According to r2SCAN, Mg3(SO4)2(TeO3) in P1 has a ΔH_f of -2.00 eV per atom.
According to PBE, Pt5Sn in P-3m1 has a ΔH_f of -0.22 eV per atom.
According to r2SCAN, Na3AgC4 in R-3m has a ΔH_f of 0.30 eV per atom.
According to r2SCAN, VP2 in C2/m (no spin) has a ΔH_f of -0.66 eV per atom.
At the PBE level, HoCrB4 in Cmmm shows a ΔH_f of -0.68 eV per atom.
According to r2SCAN, MgCdB2O5 in Pc has a ΔH_f of -2.42 eV per atom.
At the r2SCAN level, Mn6Pd6Ge5 in P-62m shows a ΔH_f of -0.40 eV per atom.
At the r2SCAN level, RhGa3 in P42/mnm shows a ΔH_f of -0.43 eV per atom. Experimentally, RhGa3 (P42/mnm) has a formation enthalpy of -179.6 kJ/mol (powder, high-temperature direct synthesis calorimetry).
At the r2SCAN+U+rVV10 level, Mn(BF4)F2 in P21 shows a ΔH_f of -2.86 eV per atom.
According to r2SCAN+U, Li2CoO3 in C2/c has a ΔH_f of -1.68 eV per atom.
According to HSE06, CaCO3 in P3221 has a ΔH_f of -2.33 eV per atom. Measurements on CaCO3 (R-3c) find a formation enthalpy of -1207.6 kJ/mol (298 K).
According to r2SCAN, Cu3Mn3O8 in R-3m has a ΔH_f of -1.51 eV per atom.